Calculated properties

MoVSSe3 (P3m1), -2% biaxial strain in the (0001) plane by PBE+D3(BJ) => strain normal to the (0001) plane 1.067 %
InB₂AlP₄ (Amm2), ε = +2% along [001], all other strain components zero by AM05 (remark: doubtful: the gap is so narrow that the bands may be inverted) => electron effective mass 0.51 m_e
hcp Ag (P63/mmc) by GFN1-xTB (tight binding) => lowest optical phonon at the zone centre (negative if imaginary) 63.77 cm⁻¹
NbNBr (Pmn2₁) by r2SCAN meta-GGA => formation energy -1.04 eV/atom
WMoTe₄ (tungsten molybdenum telluride), ultrathin sheet, both in-plane lattice constants changed by +1.2% by HSE06@PBE => theoretical band gap 1.44 eV
Si₃Ge₂Sn (P3m1), (10-10) plane strained biaxially by +1.2% by LAK => density of states within about 0.2 eV of the Fermi level 0.026 states/eV per atom
Sr2MnGaO5 (Ima2) by PBE+U => lattice constant a 16.11 Å, lattice constant b 5.680 Å, lattice constant c 5.483 Å [expt.: a = 16.197, b = 5.526, c = 5.386 Å (diffraction, on the paper's own axes)]
Fe-Co-Pt-Ni compound Fe₂Co₂PtNi₃ (P4mm) by DFT (PBEsol) (remark: doubtful: it includes the strain energy of another functional's geometry) => formation energy -0.07 eV/atom
Hf3ZrO8 (P1) by MACE-MPA-0 (machine-learned potential) => volume 11.4 Å³/atom
LiBiZr₂O₆ (lithium bismuth zirconium oxide) (R3) by DFT (PBEsol) => density 6.297 g/cm³, mean distance to the nearest neighbour 2.085 Å, lattice constant a 5.615 Å, lattice constant c 14.32 Å, mean distance from the Zr site to its 6 nearest neighbours 2.103 Å
K₂ZnH₂Br₂ (P4/mmm) by PBE+D3(BJ) => hole mass (harmonic mean over directions) 0.713 m_e
W2S3Se, sheet by PBE0@PBE (remark: doubtful) => electron affinity 2.83 eV
hafnium indium carbide MAX phase by DFT-LDA => density of states within about 0.2 eV of the Fermi level 0.249 states/eV per atom
Pb₂BiTaO₆ (lead bismuth tantalum oxide) (I4/m) by DFT-LDA => lattice constant a 5.813 Å, lattice constant c 8.527 Å, density 10.38 g/cm³, mean distance to the nearest neighbour 2.127 Å
HfZrSe4, sheet by DFT (PBE) => theoretical band gap 0.51 eV
Cu2H2OS (Pm), +1.6% biaxial strain in the (001) plane, other dimensions held by DFT (PBE) (remark: without LO-TO splitting) => highest zone-center phonon 3617 cm-1
Ta2CTe2, sheet by LDA (VWN) => density of states within about 0.2 eV of the Fermi level 0.207 states/eV per atom
Al₃InN₄ (aluminum indium nitride) (Cm), uniaxially strained by -0.75% along [010] by r2SCAN meta-GGA => electron effective mass 0.26 m_e
silver sulphide (Ag₂S) (Fm-3m) by DFT-LDA => volume 18.4 Å³/atom [expt.: Ag2S (P21/c): volume 18.93 Å³/atom (diffraction)]
MoCo3GeSi3 (R3) by DFT-LDA => theoretical band gap 0.00 eV
magnesium metasilicate ilmenite, uniaxially strained by -1% along [0001] by rigid-ion Morse (force field) (remark: without LO-TO splitting) => highest zone-center phonon 927 cm-1 [expt.: unstrained MgSiO3 (R-3): highest zone-centre phonon 802 cm⁻¹ (powder, 293 K, Raman spectroscopy)]
HfNbCN (R3m) by DFT (PBE) => density 10.66 g/cm³, mean distance to the nearest neighbour 2.246 Å, lattice constant a 3.194 Å, lattice constant c 15.74 Å, mean distance from the Nb site to its 6 nearest neighbours 2.252 Å
Zr₂Nb₃C₂N₃ (Cm), uniaxially strained by +4.5% along [100] by r2SCAN meta-GGA => density of states at the Fermi level 0.365 states/eV per atom
NaLiSbNbO6 (R3) by DFT (PBE) => hole mass (harmonic mean over directions) 5.366 m_e
willemite-II silicon nitride by TPSS (remark: doubtful: it includes the strain energy of another functional's geometry) => formation energy -1.08 eV/atom [expt.: Si3N4 (P63): formation enthalpy -828 kJ/mol (powder, 298.15 K, fluorine combustion calorimetry)]
BaSrZr₂O₆ (barium strontium zirconium oxide) (Fm-3m), in the unit cell of BaSrTi₂O₆ by DFT (PBE) => theoretical smallest direct gap 3.573 eV
Sc-Hf-Ir compound ScHfIr₄ (F-43m), in the unit cell of ScHfCo₄ by DFT (PBE) => density of states within about 0.2 eV of the Fermi level 0.512 states/eV per atom
Mg₃Zn₃Al₄N₈ (magnesium zinc aluminum nitride) (C2) by DFT (PBEsol) => electron effective mass 0.22 m_e
Mg-Al compound Mg₃Al (P6₃/mmc) by r2SCAN meta-GGA => formation energy 0.01 eV/atom
HfZrN₂Br₂, ultrathin sheet by DFT-LDA => electron effective mass 0.62 m_e
SrTi₂HfO₆ (strontium titanium hafnium oxide) (R32), at p = 6 GPa by optB88-vdW => density of states within about 0.2 eV of the Fermi level 0.442 states/eV per atom, spin polarisation near the Fermi level 37.01 %, largest spin moment on one atom 0.538 μB
SiGe (Pmna) by r2SCAN meta-GGA => lattice constant a 3.925 Å, lattice constant b 7.850 Å, lattice constant c 5.546 Å, density 3.915 g/cm³, mean distance to the nearest neighbour 2.380 Å, shortest distance from Si to its first shell of neighbours 2.358 Å